Calculated properties

GGA-PBE run on calcia, at 0.5 gigapascals (remark: without LO-TO splitting) finished: highest-frequency Γ mode without LO–TO splitting = 259 cm⁻¹ [experiment: CaO (Fm-3m) at ambient pressure: highest zone-centre phonon 295 cm⁻¹ (infrared dielectric response)]